DFT results

* Zr2NbC2N (P-3m1, #164): DFT-PBEsol lowest optical phonon at the zone centre (negative if imaginary) 144.8 cm⁻¹, resistivity from phonons at 300 K (in the basal plane) 17.67 μΩ cm, resistivity from phonons at 300 K (along c) 29.18 μΩ cm, electron-phonon coupling constant λ 0.499, electrons' mean free path at 300 K 6.903 nm
* SiGe3N4O2 (P1): DFT (r2SCAN) density 4.362 g/cm³, mean distance to the nearest neighbour 1.739 Å, lattice constant a 5.351 Å, lattice constant b 5.537 Å, lattice constant c 5.802 Å, mean distance from Ge to its 4 nearest neighbours 1.819 Å
* PdPt5Fe2 (I4/mmm, #139): DFT (r2SCAN) (remark: not the ground state; without LO-TO splitting) highest zone-center phonon frequency 231 cm-1
* Cs4TlI4Cl (I4, #79), -0.8% [100] uniaxial strain: DD-RSH-CAM computed band gap 6.12 eV
* KAgTe (P-6m2, #187): ωB97X computed band gap 5.23 eV
* BaInGa2Ge (Imm2, #44): DFT-PBEsol volume 23.9 Å³/atom
* ordered Sr0.5Ca0.5O (R-3m, #166), (11-20) in-plane biaxial strain of -1.5%: rigid-ion Morse (force field) energy relative to the unstrained cell 3.901 meV/atom, mean in-plane stress, positive in tension -2.791 GPa
* NbTa2Mo (F-43m, #216), at the lattice parameters of NbW2Mo: HISS density of states within about 0.2 eV of the Fermi level 0.830 states/eV per atom
* ordered Ti0.75Zr0.25 (Cmmm, #65): DFT-PBEsol density of states within about 0.2 eV of the Fermi level 1.677 states/eV per atom, mean Fermi velocity 3.367 10⁵ m/s, Drude plasma energy (mean over directions) 5.696 eV, resistivity times mean free path, ρλ (mean over directions) 5.739 10⁻¹⁶ Ω m²
* wurtzite beryllium monoxide, -2.25% [0001] uniaxial strain: B3PW91 computed band gap 9.91 eV; vs experiment: unstrained BeO (P63mc): band gap = 10.6 eV
* Be2CuAlS4 (I-42m, #121): DFT (r2SCAN) formation energy -1.09 eV/atom
* MgHfCoGa (F-43m), on the lattice of MgHfRhGa: DFT (LDA) density of states within about 0.2 eV of the Fermi level 0.643 states/eV per atom, mean Fermi velocity 3.069 10⁵ m/s, largest spin moment on one atom 0.000 μB
* Ca2MgO3 (P-3m1, #164): DFT (LDA) bulk modulus 140 GPa
* ordered In0.75Ga0.25P0.5Sb0.5 (C2, #5), (100) biaxial strain, ε_∥ = +3%, ε_⊥ = 0: DFT-PBEsol lowest optical phonon at the zone centre (negative if imaginary) 53.35 cm⁻¹
* TiAu2 (I4/mmm, #139), (100) in-plane biaxial strain of -2.4%: DFT (LDA) density of states within about 0.2 eV of the Fermi level 0.667 states/eV per atom, mean Fermi velocity 1.876 10⁵ m/s, spin polarisation near the Fermi level 13.30 %, largest spin moment on one atom 0.177 μB
* ordered MgS0.25Te0.75 (Cm, #8), (001) in-plane biaxial strain of -1%: DFT-PBEsol energy relative to the unstrained cell 0.881 meV/atom, mean in-plane stress, positive in tension -0.469 GPa
* ordered Mg0.25Cd0.75S (R3m, #160): DD-RSH-CAM computed band gap 3.23 eV
* As2Se3 (diarsenic triselenide) (C2/m, #12), +3% axial strain along [100] at fixed cross-section: r2SCAN+rVV10 computed smallest direct gap 0.802 eV; vs experiment: unstrained As2Se3 (phase not stated): smallest direct gap = 2.0 eV (single crystal, 300 K, optical absorption)
* chalcopyrite zinc germanium diphosphide (I-42d, #122): HSEsol+SOC volume 19.6 Å³/atom; vs experiment: volume = 20.05 Å³/atom (diffraction)
* hexagonal rhodium monoboride: r2SCAN+SOC density of states within about 0.2 eV of the Fermi level 0.122 states/eV per atom
* Cs2PdTe2 (Immm, #71): MS1 volume 39.7 Å³/atom
* ScAlSi (P-62m): DFT-PBEsol density of states within about 0.2 eV of the Fermi level 0.427 states/eV per atom, shear modulus (Hill average) 65.33 GPa, Young's modulus (Hill average) 161.4 GPa, elastic constant C11 190.8 GPa, elastic constant C12 66.02 GPa, elastic constant C13 63.69 GPa
* Zr3MnO (Pm-3m, #221): BLYP density of states within about 0.2 eV of the Fermi level 0.921 states/eV per atom, spin polarisation near the Fermi level -18.43 %, largest spin moment on one atom 3.510 μB
* PbCdSnSe3 (P3m1, #156): hybrid DFT (HSE06) mean electron effective mass 0.22 m_e